[GGA-PBEsol] Nb1 O4 Sb1 [I-4m2, tetragonal]: crystal density = 5.203 g/cm^3, mean nearest-neighbour distance = 2.024 Å, a = 3.978 Å, unit-cell edge length c = 11.24 Å, average distance from the Nb site to its 6 nearest neighbors = 2.005 Å; vs observed: Nb1 O4 Sb1 (stibiocolumbite, Pna21): density 5.68 g/cm³
[GGA-PBEsol] 2H-silicon: crystal density = 2.319 g/cm^3, mean nearest-neighbour distance = 2.351 Å, a = 3.830 Å, unit-cell edge length c = 6.332 Å, average distance from the Si site to its 4 nearest neighbors = 2.355 Å; vs observed: a = 3.8, c = 6.28 Å (δ, hP4, metastable, decompressed from β-Si); Si (Fd-3m): density 2.3 g/cm³ (bulk)
[GGA-PBEsol] Co1 Fe1 Pt2 [P4/mmm, tetragonal] (remark: not the ground state): crystal density = 16.09 g/cm^3, mean nearest-neighbour distance = 2.626 Å, a = 3.782 Å, unit-cell edge length c = 3.643 Å, average distance from the Co site to its 12 nearest neighbors = 2.642 Å
[GGA-PBEsol] Cu2GaAlTe4 [I-4]: crystal density = 5.672 g/cm^3, mean nearest-neighbour distance = 2.571 Å, a = 5.996 Å, unit-cell edge length c = 11.96 Å, average distance from the Te site to its 4 nearest neighbors = 2.595 Å
[PBE+D3(BJ)] Bi1 S1 Sb1 Te2 [R3m, rhombohedral]: crystal density = 6.971 g/cm^3, mean nearest-neighbour distance = 2.927 Å, a = 4.197 Å, unit-cell edge length c = 28.95 Å, average distance from the Bi site to its 6 nearest neighbors = 3.151 Å
[GGA-PBEsol] rocksalt tin monosulfide [Fm-3m, cubic]: crystal density = 5.319 g/cm^3, mean nearest-neighbour distance = 2.866 Å, a = 5.731 Å, average distance from the Sn site to its 6 nearest neighbors = 2.866 Å; vs observed: a = 5.8 Å (diffraction); SnS (orthorhombic, Pnma): density 5.08 g/cm³
[GGA-PBEsol] Ag3 Ti1 [Pm-3m, cubic]: crystal density = 9.079 g/cm^3, mean nearest-neighbour distance = 2.885 Å, a = 4.080 Å, average distance from the Ag site to its 12 nearest neighbors = 2.885 Å
[rev-vdW-DF2] Mo1 S2 Se2 Sn1 [P3m1, trigonal]: crystal density = 5.643 g/cm^3, mean nearest-neighbour distance = 2.567 Å, a = 3.445 Å, unit-cell edge length c = 12.50 Å, average distance from the Mo site to its 6 nearest neighbors = 2.526 Å
[GGA-PBE] TaNbSb2 [C2]: crystal density = 10.03 g/cm^3, mean nearest-neighbour distance = 2.802 Å, a = 5.283 Å, lattice parameter b = 12.27 Å, unit-cell edge length c = 8.347 Å, interaxial angle β in the conventional cell = 108.3 °
[GGA-PBEsol] Ag1 Sn2 [Fm-3m, cubic]: crystal density = 7.702 g/cm^3, mean nearest-neighbour distance = 2.892 Å, a = 6.678 Å, average distance from the Ag site to its 8 nearest neighbors = 2.892 Å
[GGA-PBEsol] Al1 In1 N2 [C2/m, monoclinic]: crystal density = 6.628 g/cm^3, mean nearest-neighbour distance = 2.109 Å, a = 16.11 Å, lattice parameter b = 3.092 Å, unit-cell edge length c = 5.439 Å, interaxial angle β in the conventional cell = 109.6 °
[GGA-PBEsol] Ge1 Ru2 Si1 [P2₁/m, monoclinic]: crystal density = 9.052 g/cm^3, mean nearest-neighbour distance = 2.446 Å, a = 5.819 Å, lattice parameter b = 2.980 Å, unit-cell edge length c = 6.410 Å, interaxial angle β in the conventional cell = 90.58 °
[PBE+D3(BJ)] SbInSeTe2 [R3m]: crystal density = 6.527 g/cm^3, mean nearest-neighbour distance = 2.931 Å, a = 4.184 Å, unit-cell edge length c = 28.73 Å, average distance from the In site to its 6 nearest neighbors = 2.913 Å
[GGA-PBEsol] Ba4 Br4 Ge1 [P-43m, cubic]: crystal density = 3.776 g/cm^3, mean nearest-neighbour distance = 3.210 Å, a = 7.454 Å, average distance from the Ba site to its 5 nearest neighbors = 3.238 Å
[GGA-PBE] In5BN6 [Cm]: crystal density = 6.479 g/cm^3, mean nearest-neighbour distance = 1.973 Å, a = 12.73 Å, lattice parameter b = 3.487 Å, unit-cell edge length c = 7.965 Å, interaxial angle β in the conventional cell = 104.1 °
[r²SCAN] post-perovskite CaRhO₃: crystal density = 5.689 g/cm^3, mean nearest-neighbour distance = 2.062 Å, a = 3.114 Å, lattice parameter b = 9.816 Å, unit-cell edge length c = 7.295 Å, average distance from the Rh site to its 6 nearest neighbors = 2.008 Å; vs observed: a = 3.101, b = 9.855, c = 7.264 Å (powder X-ray diffraction, on the paper's own axes)